| Formula | Space group | System | Functional | Result | measured |
|---|---|---|---|---|---|
| Al2PAs | P-4m2, #115 | -1% biaxial strain parallel to (001) | DFT (PBE) | calculated minimum direct band gap 1.556 eV | - |
| Mo | Im-3m | - | revPBE | DOS within ~0.2 eV of E_F 0.629 states/eV per atom; ⟨v_F⟩ 7.775 10⁵ m/s; Drude plasma energy ħω_p averaged over directions 8.447 eV; direction-averaged resistivity scaling figure of merit (ρ_0λ) 6.156 10⁻¹⁶ Ω m² | plasma energy 7.46 eV (Drude fit by eye to infrared optical constants); Mo (Im-3m): product of resistivity and mean free path 6.2 10⁻¹⁶ Ω m² (film, 295 K, by Fuchs' model, Fuchs-Sondheimer fit of resistivity against thickness) |